Calculated properties

According to HSE06, Ag3As2K3 (space group I-43m) has a calculated band gap of 0.72 eV.
According to r²SCAN, As2LiMoO7 (space group C2) has a net moment of 0.00 μB per atom.
At the r²SCAN level, CuNiO(PO4) (space group C2/m) shows a net moment of 0.00 μB per atom.
At the r2SCAN+rVV10 level, AlLa4LiSi4 (space group P4/m) shows a largest atomic moment of 0.08 μB, a magnetisation of 0.05 T, a size of the spin polarisation at Fermi level of 1 % and a lead of parallel spins over the best other order of 25 meV per magnetic atom.
At the PBE level, Fe2SbSc5 (space group I4/mcm) shows a density of 4.61 g/cm³, an energy above competing phases of 46 meV/atom, a cohesive energy of 4.50 eV/atom and a states at Fermi level of 0.84 per eV per atom.
At the r2SCAN+rVV10 level, alpha-bismuth selenide shows a volume of 29.1 Å³ per atom. In experiments on it, the volume is 28.38 Å³/atom (diffraction).
At the r2SCAN+rVV10 level, C4N4Se (space group Cmcm) shows a volume of 17.8 Å³ per atom.
According to HSE06, Li2Y2CdTe5 (space group P3m1) has an energy of formation of -1.30 eV per atom.
According to r2SCAN+U, BiCa2CrO6 (space group Cmc21) has a spin polarisation of a current along its best direction of 0.0 %, a largest altermagnetic splitting of 0.00 eV, a mean altermagnetic splitting of 0.000 eV and a lead of the best altermagnetic order over the best other of -0.9 meV per magnetic atom.
At the r2SCAN+rVV10 level, HgO4Si2 (space group P6/mmm) shows a shear modulus of 28 GPa and a Young's modulus of 70 GPa.
According to r²SCAN, Ga12O17 (space group P63/mmc) has a density of 5.31 g/cm³, an energy above competing phases of 66 meV/atom and a cohesive energy of 4.81 eV/atom.
According to HSE06, AuSnAs (space group C2) has a calculated band gap of 0.26 eV.
At the r2SCAN+rVV10 level, γ′-Fe3NPd shows an energy of formation of -0.17 eV per atom.
According to r²SCAN, Co9Ga8Sm2 (space group R-3m) has a density of 8.50 g/cm³, an energy above competing phases of 21 meV/atom and a states at Fermi level of 0.42 per eV per atom.
At the r²SCAN level, Ba2O4Rh (space group I4/mmm) shows an energy of formation of -2.15 eV per atom.
At the r2SCAN+rVV10 level, ITeTi (space group C2/m) (remark: the magnetic order is undecided) shows a net moment of 0.33 μB per atom.
At the r2SCAN+U level, LiMnO4V (space group Imma) shows a density of 3.98 g/cm³ and an energy above competing phases of 15 meV/atom.
At the r2SCAN+D4 level, Br2I3Ta (space group Pmmn) shows a volume of 43.6 Å³ per atom.
At the HSE06 level, K2PdS6 (space group P42/m) shows a calculated band gap of 1.88 eV.
According to r2SCANh, BiBrCdO2 (space group Cmcm) has a calculated least direct gap of 3.11 eV, a density of 7.45 g/cm³ and an energy above competing phases of 53 meV/atom.
At the r²SCAN level, O3TaTl (space group I41md) shows a volume of 15.1 Å³ per atom.
According to PBE0, CuMn2Sb2O6(OH)4 (space group P21/c) has a calculated least direct gap of 3.28 eV and a density of 5.30 g/cm³.
According to r2SCAN+U, F3HMgMn (space group Cc) has a density of 3.32 g/cm³.
According to r²SCAN, Au7Pd2Sc (space group Cmmm) has a net moment of 0.00 μB per atom.
At the PBE level, AlI2Pd5 (space group I4/mmm) shows a net moment of 0.00 μB per atom.
According to HSEsol, Be4MgSe4Te (space group I-4) has a net moment of 0.00 μB per atom.
According to r2SCAN+U, NaO6Si2V (space group C2/c) has a largest atomic moment of 1.52 μB, a magnetisation of 0.00 T and a lead of parallel spins over the best other order of -7 meV per magnetic atom.
According to PBE, L12 Ir3Zr (space group Pm-3m) has a calculated band gap of 0.00 eV.
According to r²SCAN, PVZr (space group Pnma) has a bulk modulus of 186 GPa.
At the HSE06 level, BaO6Ra2Te (space group Fm-3m) shows a calculated band gap of 5.11 eV.
According to r2SCAN+rVV10, MnCrSe2 (space group Pmc21) has a density of 4.61 g/cm³, an energy above competing phases of 196 meV/atom, a cohesive energy of 3.79 eV/atom and a states at Fermi level of 0.49 per eV per atom.
At the r²SCAN level, MnMo7 (space group Im-3m) shows a net moment of 0.29 μB per atom.